Computed values

## Si5Sn [P3m1]
hybrid DFT (HSE06) results
electron effective mass: 0.28 m_e

## YScGaN3 [P3m1]
PET-OMat-S (machine-learned potential) results
bulk modulus: 174 GPa

## MgBiO3 [R-3]
DFT (r2SCAN) results
remark: without LO-TO splitting
highest zone-center phonon: 586 cm-1

## HfMgO6Sc2 [R3]
DFT (r2SCAN) results
elastic constant C33: 258.4 GPa
elastic constant C44: 84.86 GPa
Poisson's ratio (Hill average): 0.291
longitudinal speed of sound in a polycrystal: 7.200 km/s
transverse speed of sound in a polycrystal: 3.911 km/s
elastic Debye temperature: 574.2 K

## I6LaNa2Tl [R3], external pressure of 2 GPa
DFT (r2SCAN) results
volume: 38.8 Å³/atom

## Ag2GaScSe2Te2 [C2]
PET-MAD-S 1.6 (machine-learned potential) results
volume: 29.1 Å³/atom

## beta-InSe, +1% uniaxial deformation along [11-20], cell otherwise fixed
r2SCAN+D3(BJ) results
mean distance to the nearest neighbour: 2.646 Å
shortest distance from Se to its first shell of neighbours: 2.646 Å
longest distance from Se to its first shell of neighbours: 2.650 Å

## Hg3SSe2 [I-4m2]
Stillinger-Weber (force field) results
elastic constant C44: 24.66 GPa
Poisson's ratio (Hill average): 0.339
longitudinal speed of sound in a polycrystal: 3.218 km/s
transverse speed of sound in a polycrystal: 1.587 km/s
elastic Debye temperature: 176.7 K

## CoNbRhZn [I-4m2], external pressure of 20 GPa
BEEF-vdW results
lowest optical phonon at the zone centre (negative if imaginary): 183.1 cm⁻¹

## Ta3WSi2 [Fmm2]
DFT (r2SCAN) results
formation energy: -0.48 eV/atom

## O6PbSr2Ti [Fm-3m]
DFT (LDA) results
hole mass (harmonic mean over directions): 1.054 m_e

## PbHfO3 [R3c]
vdW-DF-C09 results
remark: doubtful: it includes the strain energy of another functional's geometry
formation energy: -2.89 eV/atom

## rock salt CHf, biaxially strained by +2% in the (111) plane
hybrid DFT (HSE06) results
calculated band gap: 0.00 eV

## C4CuGaN2P2 [Cmm2]
DFT (PBEsol) results
electron effective mass: 1.63 m_e

## LuAgSSe [R-3m], -1.5% biaxial strain in the (11-20) plane
DFT (PBEsol) results
lowest optical phonon at the zone centre (negative if imaginary): 50.95 cm⁻¹
mean electronic relative permittivity: 9.254
long-wavelength refractive index (mean over directions): 3.042

## C2O4RbS2Sc [P-1]
DFT (PBEsol) results
static dielectric constant: 9.2

## Al2CaCu4Hf [P-6m2]
DFT (r2SCAN) results
lattice constant a: 4.232 Å
lattice constant c: 8.494 Å
density: 6.637 g/cm³
mean distance to the nearest neighbour: 2.583 Å

## CsS4TlY2 [P-6m2], using the CsY2TlSe4 cell parameters
hybrid DFT (HSE06) results
lowest optical phonon at the zone centre (negative if imaginary): 22.62 cm⁻¹

## Bi2F2STe [P3m1]
optPBE-vdW results
lowest optical phonon at the zone centre (negative if imaginary): 19.41 cm⁻¹

## In2O6SnZn [R3], -1.2% uniaxial strain parallel to [0001]
DFT (r2SCAN) results
calculated smallest direct gap: 1.969 eV

## α-V2O5 [Pmmn], +3% biaxial strain in the (100) plane
r2SCANh results
calculated smallest direct gap: 3.505 eV
measured: unstrained V2O5 (Pmmn): smallest direct gap = 2.3 eV (powder, diffuse reflectance)

## InRu3V2 [P4/mmm]
PET-MAD-S 1.6 (machine-learned potential) results
shear modulus (Hill average): 72.90 GPa
Young's modulus (Hill average): 192.8 GPa
elastic constant C11: 315.6 GPa
elastic constant C12: 135.6 GPa
elastic constant C13: 130.3 GPa
elastic constant C33: 225.3 GPa

## BaIn2H2 [P-3m1]
DFT (PBEsol) results
formation energy: -0.41 eV/atom

## Al2Ga2S3Te3 [Cm]
vdW-DF3-opt2 results
formation energy: -0.63 eV/atom

## GaN4Sc2Y [C2/m], using the Sc2InGaN4 cell parameters
DFT (r2SCAN) results
lowest optical phonon at the zone centre (negative if imaginary): 88.86 cm⁻¹
mean electronic relative permittivity: 8.662
long-wavelength refractive index (mean over directions): 2.943

## Al3GaP2As2 [Amm2]
hybrid DFT (HSE06) results
volume: 21.7 Å³/atom

## MgRb2Sb2Sr [P-4m2]
DFT (r2SCAN) results
density: 3.651 g/cm³
mean distance to the nearest neighbour: 3.370 Å
lattice constant a: 5.260 Å
lattice constant c: 8.654 Å
mean distance from the Sr site to its 4 nearest neighbours: 3.163 Å

## Si2SnGe [Cc], -2% uniaxial strain along [001]
DFT (r2SCAN) results
volume: 23.7 Å³/atom

## Ni3P4PdRu4 [P-43m]
BEEF-vdW results
transverse speed of sound in a polycrystal: 3.173 km/s
elastic Debye temperature: 443.9 K

## wurtzite BeO [P63mc], biaxially strained by +1% in the (10-10) plane
MN12-SX results
calculated smallest direct gap: 9.416 eV
measured: unstrained BeO (wurtzite, P63mc): band gap = 10.6 eV

## Ta2V3Fe [R-3m]
HSE12s results
volume: 14.1 Å³/atom

## Ag2Pd5Pt [P2/m]
PET-OMAD-S (machine-learned potential) results
volume: 15.0 Å³/atom